DFT results

At the r2SCAN level, monoclinic Sr2PbTiO6 (strontium lead titanium oxide) (P2_1/c) shows a bulk modulus of 154 GPa. At the r2SCAN level, CuZr2N3 (Pnma) shows a formation energy of -1.19 eV per atom. At the r2SCAN+U+rVV10 level, hexagonal VI3 (vanadium iodide) (P6_3/mcm) (remark: the magnetic order is undecided) shows a magnetic moment of 0.00 μB per atom. In the lab, VI3 (R-3) shows a saturation moment per atom of 0.3 μB (magnetization). According to PBEsol+DMFT at 600 K with a fixed double counting, paramagnetic, monoclinic SrCaFe2As3P (Pm) (double counting: fixed, bands: pbesol, kelvin: 600) has a paramagnet's gap by DMFT of 0.0 eV, a mass enhancement by DMFT of 1.99, an electronic heat capacity coefficient γ by DMFT, per formula unit of 21.2 mJ/(mol K²), a paramagnet's largest lasting local moment along one axis by DMFT of 0.92 μB and a largest instantaneous local moment along one axis by DMFT of 2.05 μB. At the r2SCAN+rVV10 level, monoclinic Y2FeS4 (yttrium iron sulfide) (Cm) shows a formation energy of -1.81 eV per atom. At the r2SCANh level, B2O3 (P32) shows a calculated band gap of 10.34 eV. Measurements on B2O3 (amorphous) find an optical gap of 7.2 eV (UV absorption edge). At the LDA level, Nb3CrMn2Ge3 (Amm2) shows a shear modulus of 103 GPa and a Young's modulus of 266 GPa. At the r2SCAN level, a (10-14)-oriented dolomite-type SrMg(CO3)2 surface shows an ionization energy of 6.32 eV. At the r2SCAN+rVV10 level, ZnAlSbSe (Pca21) shows a density of 4.75 g/cm³, an energy above competing phases of 23 meV/atom and a cohesive energy of 3.24 eV/atom. At the r2SCAN level, tetragonal Mn3FeAl4 intermetallic (P4/mmm) shows a density of 5.01 g/cm³, an energy above competing phases of 14 meV/atom, a cohesive energy of 3.89 eV/atom and a states at Fermi level of 0.48 per eV per atom. At the r2SCAN level, rhombohedral MgNiFeRuO6 (R3) shows a net moment per magnetic atom with spins free to turn of 2.00 μB. According to r2SCAN, trigonal VSi6C6HS2 (P3m1) has a largest atomic moment of 1.24 μB, a magnetisation of 0.00 T, a size of the spin polarisation at Fermi level of 0.00 % and a lead of parallel spins over the best other order of -109 meV per magnetic atom.